NaTl-type LiCd (111), 15.5 Å film / PBE / near-Fermi-level density of states (DOS, window half-width ≈ 0.2 eV): 0.364 states/eV per atom
Y<sub>2</sub>Re<sub>4</sub>SiGeC<sub>2</sub> (Amm2, No. 38) / PET-MAD-S 1.6 (machine-learned potential) / volume: 16 A^3/atom
wurtzite GaAs (P63mc), (11-20) surface, 10.0 Å film / PW91 / computed direct gap E<sub>g</sub>,dir: 1.107 eV; vs observed: bulk GaAs (zincblende, F-43m): band gap = 1.43 eV
Cu<sub>4</sub>Zn (I4/m, No. 87), zinc-site gold (Au<sub>Zn</sub>), 25% Au / PBE+D3(BJ)+SOC / near-Fermi-level density of states (DOS, window half-width ≈ 0.4 eV): 0.294 states/eV per atom
Ni<sub>3</sub>Sn<sub>4</sub> (001) (C2/m, No. 12), 10.2 Å film / PBE / work function: 4.3 eV
MoReSe<sub>4</sub> (Cm, No. 8), two-dimensional (2D) nanosheet, 2 layers / PBE+D3(BJ) / near-Fermi-level density of states (DOS, window half-width ≈ 0.2 eV): 0.425 states/eV per atom
B1 KCl / SevenNet-0 (machine-learned potential) / volume: 32 A^3/atom; vs observed: volume = 31.08 Å³/atom (298 K, diffraction)
TiNb<sub>2</sub>CN<sub>2</sub> (010) (Imm2, No. 44), 4.3 Å film / PBEsol / work function: 3.1 eV
Hg<sub>4</sub>Zn<sub>2</sub>SeS<sub>2</sub>Te<sub>3</sub> (Pm, No. 6) / PET-OMAD-S (machine-learned potential) / max. Γ phonon freq. (computed cell): 275.4 cm^-1 / ΔE<sub>mix</sub> vs. Pm Hg<sub>4</sub>Zn<sub>2</sub>Se<sub>3</sub>Te<sub>3</sub> and Pm Hg<sub>4</sub>Zn<sub>2</sub>S<sub>3</sub>Te<sub>3</sub>: -1.557 meV atom⁻¹
BiCuSeO (P4/nmm, No. 129), neutral copper vacancy (V<sub>Cu</sub>), 32-atom cell / r2SCAN / average displacement of first-nearest-neighbor atoms away from the defect site: -0.024 Å / largest displacement magnitude among host-lattice atoms: 0.062 Å
Al<sub>4</sub>Te<sub>2</sub>SeS (P3m1, No. 156), aluminum-site germanium (Ge<sub>Al</sub>) (site 2 of 4), 1 in 16 / MACE-MPA-0+D3(BJ) (machine-learned potential) / substitutional energy: 1.0 eV
ordered W<sub>0.75</sub>Mo<sub>0.25</sub>Se<sub>2</sub> (Pmm2, No. 25), selenium-site bromine (Br<sub>Se</sub>) (site 1 of 4), 1 in 16 / PBE+D3(BJ) (remark: doubtful) / net spin magnetisation per cell: 0.164 Bohr magnetons / maximum site-projected spin moment: 0.034 Bohr magnetons
Hf4CN3 (Cmmm) / PBE+SOC / computed energy band gap: 0.0 eV
Ni<sub>4</sub>AuCuSn<sub>2</sub> (R-3m, No. 166), nickel-site aluminum (Al<sub>Ni</sub>) (next to 3 Au, 1 Cu, 6 Ni and 4 Sn), 1 in 16 / PBEsol / unit-cell edge length a: 4.246 Å / c-axis length: 21.18 Å / mean dopant–neighbour distance over the 14 closest atoms: 2.857 Å / volumetric strain based on volume per atom: 1.719 %
ordered AlAs<sub>0.4</sub>Sb<sub>0.6</sub> (I-4m2, No. 119) / HSE06 / computed energy band gap: 1.5 eV
ZnSiN<sub>2</sub> (11-20) (R-3m, No. 166), 7.1 Å film / PBEsol / electron affinity χ: 4.4 eV
GeZrO4 (Cmmm), (010) surface, 6.7 Å film / PBE / electron affinity χ: 5.8 eV
Ba<sub>2</sub>LaNbO<sub>6</sub> (C2/m, No. 12), neutral niobium-on-lanthanum antisite (Nb<sub>La</sub>), 40-atom cell / HSE03 (remark: doubtful: the moment doesn't fit the electron count, so bands are partly filled on this k-mesh) / computed largest spacing between adjacent energy levels near the Fermi level: 2.601 eV / computed highest occupied to lowest unoccupied eigenvalue gap: 0.000 eV / net spin magnetisation per cell: 1.5 Bohr magnetons / maximum site-projected spin moment: 0.472 Bohr magnetons
Cs5RbCl6 (P-3m1) / PBE+D3 / computed largest spacing between adjacent energy levels near the Fermi level: 5.094 eV / computed highest occupied to lowest unoccupied eigenvalue gap: 5.094 eV
Sc2OSSe (P63mc), (11-20) surface, 5.3 Å film / LDA (remark: doubtful: it includes the strain energy of another functional's geometry) / γ<sub>surf</sub>: 1.1 J/m2
Mg<sub>8</sub>S<sub>3</sub>O<sub>5</sub> (C2, No. 5) / r2SCAN (remark: doubtful: it includes the strain energy of another functional's geometry) / ΔE<sub>mix</sub> vs. P42/mnm MgO and P42/mnm MgS: 155.4 meV atom⁻¹
ordered W<sub>0.5</sub>Mo<sub>0.5</sub>Te<sub>2</sub> (C2/m, No. 12), two-dimensional (2D) nanosheet, 1 layer / PBE0@PBE / ionization potential: 5.3 eV
RhAsI (P3m1, No. 156), two-dimensional (2D) nanosheet, 3 layers / PBE+D3(BJ) (remark: doubtful) / thickness excluding van der Waals radii: 13.68 Å
B2NP (R3m), (11-20) surface, 4.3 Å film / PBEsol / γ<sub>surf</sub>: 1.1 J/m2
Sr<sub>3</sub>Ca<sub>3</sub>Nb<sub>2</sub>O<sub>8</sub> (Fmmm, No. 69) / PBEsol / formation enthalpy: -2.4 eV/atom
ordered InSe<sub>0.5</sub>S<sub>0.5</sub> (P6<sub>3</sub>mc, No. 186), two-dimensional (2D) nanosheet, 2 layers / HSE06@PBE (remark: doubtful) / ionization potential: 6.1 eV
Sc<sub>2</sub>O<sub>3</sub> (0001) (P-3m1, No. 164), 16.7 Å film / PBE / electron affinity χ: 3.2 eV
ordered Sn<sub>0.2</sub>Si<sub>0.8</sub>C (P3m1, No. 156), neutral tin-on-carbon antisite (Sn<sub>C</sub>) (site 5 of 5), 30-atom cell / PBE / average displacement of first-nearest-neighbor atoms away from the defect site: 0.404 Å / largest displacement magnitude among host-lattice atoms: 0.419 Å
NbP (I4<sub>1</sub>md, No. 109), neutral phosphorus vacancy (V<sub>P</sub>), under +1% of biaxial strain in the (001) plane, 36-atom cell / PBEsol / computed highest occupied to lowest unoccupied eigenvalue gap: 0.000 eV
monoclinic InGaO<sub>3</sub> (100) (C2/m, No. 12), 19.0 Å film / PBE / electron affinity χ: 4.8 eV
CoNiAl<sub>2</sub> (110) (Pmm2, No. 25), 4.3 Å film / PBE / mean nearest-neighbour distance: 2.458 Å / film thickness measured between the outermost atomic centers: 2.472 Å / minimum nearest-neighbour distance: 2.356 Å
alpha-Sn (Fd-3m) / MACE-MPA-0 (machine-learned potential) / K<sub>0</sub>: 36 GPa; vs observed: bulk modulus = 42.5 GPa (semiconducting form)